Simulation summary

DFT (PBE) predicts that TaNbMo₃Mn in R3m has a density of 10.46 g/cm³, a mean distance to the nearest neighbour of 2.730 Å, a lattice constant a of 5.173 Å, a lattice constant c of 12.67 Å and a mean distance from the Mo site to its 6 nearest neighbours of 2.586 Å.

DFT (PBE) gives PdNi3 in R-3m (spins ferromagnetic) a net magnetic moment of 0.6 μB/atom. In experiments on Ni0.75Pd0.25 (alloy, Fm-3m), the saturation moment per atom is 0.59 μB.